Computed values

B3PW91 predicts that PbSi$_5$ [C2/m] ((001)-plane biaxial strain: +2.4%, cell clamped out of plane) has a calculated minimum direct band gap of 1.066 eV. GGA-PBEsol gives calcite (CaCO$_3$) (pressure: 8 GPa) a volume of 11.1 Å^3/atom. Measurements on CaCO3 (R-3c) at ambient pressure find a volume of 12.26 Å³/atom (diffraction).